Computed values

ThPd [Pnma], +1% biaxial strain in the (001) plane by SevenNet-0 (machine-learned potential) -> mean atomic volume 25 Å³ per atom [experimental value: unstrained ThPd (Pnma): volume 24.25 Å³/atom (diffraction)]